{"compound": "normal spinel MgAl2O4", "system": "under biaxial strain of -0.5% in the (110) plane", "method": "DFT-r2SCAN", "volume [Å³/atom]": 9.3, "lab value": "unstrained MgAl2O4 (Fd-3m): volume 9.87 Å³/atom (diffraction)"}
{"compound": "LaCu3O4 (lanthanum copper oxide)", "space_group": "Pm-3n, no. 223", "system": "at 4 GPa", "method": "DFT-PBEsol", "volume [Å³/atom]": 11.3}
{"compound": "TiCl2 (titanium chloride)", "space_group": "Fmm2, no. 42", "method": "r2SCAN+D3(BJ)", "volume [Å³/atom]": 19.2}
{"compound": "wurtz-stannite Ag2HgGeS4", "space_group": "Pmn21", "method": "MACE-MPA-0 (machine-learned potential)", "volume [Å³/atom]": 23.9}
{"compound": "Pd2Ni intermetallic", "space_group": "I4/mmm, no. 139", "system": "without spin polarization", "method": "rVV10", "volume [Å³/atom]": 14.2}
{"compound": "Na2TlPSe4", "space_group": "I-42m", "method": "DFT-r2SCAN", "volume [Å³/atom]": 28.3}
{"compound": "As4S3Te3", "space_group": "Cm, no. 8", "method": "rev-vdW-DF2", "volume [Å³/atom]": 24.6}
{"compound": "CrPt5 intermetallic", "space_group": "P4/mmm, no. 123", "system": "under biaxial strain of +0.5% in the (001) plane", "method": "vdW-DF2", "volume [Å³/atom]": 16.6}
{"compound": "Co4Cu5Ni intermetallic", "space_group": "P2/m, no. 10", "system": "under uniaxial strain of +1.6% in the [100] direction", "method": "DFT-r2SCAN", "volume [Å³/atom]": 11.3}
{"compound": "Ta2Sn3Te10 (tantalum tin telluride)", "space_group": "P-3m1, no. 164", "method": "BEEF-vdW", "volume [Å³/atom]": 32.4}
{"compound": "Fe2NiB", "space_group": "Pnma", "method": "PET-OMat-S (machine-learned potential)", "volume [Å³/atom]": 9.7}
{"compound": "NaBiHf2O6 (sodium bismuth hafnium oxide)", "space_group": "C2/m, no. 12", "method": "DFT-PBEsol", "volume [Å³/atom]": 16.5}